DFT results

According to DFT (r2SCAN), a (101) surface slab of Sc2Sb (approximately 7 Å thick, with Y on the outermost Sc sites) has a DOS within ~0.2 eV of E_F of 1.452 states/eV per atom.
At the DFT (r2SCAN) level, the (11-20) surface plane of trigonal SrRh2O6 (space group No. 162) (t_film = 5.2 Å) shows a conduction band minimum below the vacuum level of 4.9 eV.
At the DFT (r2SCAN) level, the (100) surface plane of tetragonal SrPd2P4 (space group No. 139) (t_film = 3.4 Å) shows a surface energy γ of 0.8 J m-2.
According to r2SCAN-L, tetragonal Co4Pt5Cu (space group No. 123) has a DOS within ~0.4 eV of E_F of 0.925 states/eV per atom, an electron spin polarization in an energy window around E_F of -55.12 % and a maximum site-projected spin moment of 1.977 μ_B.
According to DFT (r2SCAN), the (010) surface plane of orthorhombic V5Ge (space group No. 65) (t_film = 18.4 Å) has a surface energy γ of 3.2 J m-2.
According to hybrid DFT (HSE06), monoclinic Ba2SrIn2P4 (space group No. 12) has a volume of 28 A^3/atom.
At the r2SCAN+rVV10 level, In_Ge in stannite copper zinc germanium sulfide (space group No. 121) (1 out of 5) shows a calculated largest energy gap near the Fermi level of 0.814 eV and a calculated ε(lowest unoccupied) − ε(highest occupied) of 0.000 eV. When undoped Cu2ZnGeS4 (stannite, I-42m) is measured, the band gap is 2.25 eV (300 K, direct).
According to DFT-PBEsol, the (11-20) surface plane of trigonal WMoSi2C4 (space group No. 156) (t_film = 7.7 Å) has an ionization potential (IP) of 4.9 eV.
According to HISS, orthorhombic Sc3PtC (space group No. 74) has a DOS within ~0.4 eV of E_F of 0.519 states/eV per atom.
At the WC level, the (110) surface plane of orthorhombic Ti2Ni3Si4 (space group No. 64) (t_film = 9.4 Å) shows a DOS within ~0.2 eV of E_F of 0.464 states/eV per atom.
At the hybrid DFT (HSE06) level, the (10-10) surface plane of hexagonal Hf3Ir2CuAl3 (space group No. 189) (t_film = 6.2 Å) (remark: doubtful: it includes the strain energy of another functional's geometry) shows a surface energy γ of 2.4 J m-2.
According to SevenNet-0 (machine-learned potential), orthorhombic SnGePt2O8 (space group No. 71) has a volume of 11 A^3/atom.
According to MACE-MPA-0 (machine-learned potential), orthorhombic VSe5 (space group No. 63) (remark: doubtful: it includes the strain energy of another functional's geometry) has an E_f of -0.3 eV per atom.
At the hybrid DFT (HSE06) level, the (010) surface plane of orthorhombic Pt2B (space group No. 70) (t_film = 10.7 Å) shows a WF of 5.4 eV.
At the DFT (r2SCAN) level, the (010) surface plane of monoclinic Ag2HgGeSe3Te (space group No. 8) (t_film = 4.2 Å) shows an ionization potential (IP) of 5.8 eV.
At the DFT (r2SCAN) level, the (001) surface plane of monoclinic Ti2Nb3N5 (space group No. 12) (t_film = 14.5 Å) shows a DOS within ~0.2 eV of E_F of 0.370 states/eV per atom.
At the DFT (r2SCAN) level, La_Sc (9-fold site) in monoclinic Sc6Ru5Sn (space group No. 12) (1 out of 12) shows a unit-cell edge length a of 8.132 angstrom, a unit-cell parameter b of 13.68 angstrom, a c lattice constant of 4.642 angstrom, an avg. dopant–NN distance (9 neighbors) of 2.932 angstrom and a relative change in mean atomic volume of 2.950 %.
According to hybrid DFT (HSE06), the (100) surface plane of tetragonal ZrTiCu (space group No. 107) (t_film = 9.2 Å) has a WF of 3.5 eV.
According to DFT-PBEsol, neutral V_W (site 1 of 2) in trigonal Nb2W2MoC5 (space group No. 156) (40 atoms per supercell) has a DOS within ~0.4 eV of E_F of 0.445 states/eV per atom.
At the DFT (r2SCAN) level, Fe substituting for Ti in Ti2InN (space group P63/mmc) (1 in 16) shows a substitution energy of 2.6 eV.
At the DFT-PBEsol level, the (10-10) surface plane of hexagonal UPdGa (space group No. 189) (t_film = 17.6 Å) shows an avg. NN distance r_NN of 2.685 angstrom, a film thickness t from the outermost nuclear positions of 16.06 angstrom and a shortest interatomic distance of 2.575 angstrom.
According to DFT-PBEsol, tetragonal Fe5B2Ge (space group No. 140) has an E_f of -0.3 eV per atom.
At the DFT-PBEsol level, the (001) surface plane of monoclinic RbHgBr3 (space group No. 12) (t_film = 10.2 Å) shows a surface energy γ of 0.1 J m-2.
According to optB86b-vdW, Sb_Pt in monoclinic PtTeCl2 (space group No. 11) (1 out of 8) (remark: doubtful: it includes the strain energy of another functional's geometry) has a substitution energy of 0.7 eV.
At the DFT-PBEsol level, La6SbBi5 (space group C2/m) shows a volume of 35 A^3/atom.
At the MS1 level, B_Si in orthorhombic Si2GeSn (space group No. 42) (1 out of 16) shows a calculated ε(lowest unoccupied) − ε(highest occupied) of 0.000 eV.
At the DFT (r2SCAN) level, Bi_Sr (6-fold site) in tetragonal Sr3SiO5 (tristrontium silicate) (space group No. 130) (1 out of 12) shows a total magnetization of the cell of 1 μ_B and a maximum site-projected spin moment of 0.213 μ_B.
At the M08-SO level, Mo substituting for P in Ag3PS4 (space group Pmn21) (1 in 4) (remark: doubtful) shows a calculated largest energy gap near the Fermi level of 3.729 eV. In the lab, undoped Ag3PS4 (Pmn21) shows a band gap of 2.43 eV (powder, diffuse reflectance).
At the LAK level, the (100) surface plane of tetragonal InAl2P2Sb (space group No. 119) (t_film = 4.1 Å) shows a conduction band minimum below the vacuum level of 3.2 eV.
According to DFT-PBEsol, the (100) surface plane of tetragonal CeTiGe (space group No. 129) (t_film = 4.0 Å) has a DOS within ~0.2 eV of E_F of 3.732 states/eV per atom, an electron spin polarization in an energy window around E_F of 71.84 % and a maximum site-projected spin moment of 0.880 μ_B.
According to r2SCAN+SOC, hexagonal Zr3IrRh2Zn3 (space group No. 189) has a DOS within ~0.2 eV of E_F of 0.742 states/eV per atom.
According to r2SCAN+rVV10, a nanosheet of orthorhombic MgTeMoO6 (space group No. 18) (1L nanosheet) has a directionally averaged hole effective mass (harmonic mean) of 2.811 m0.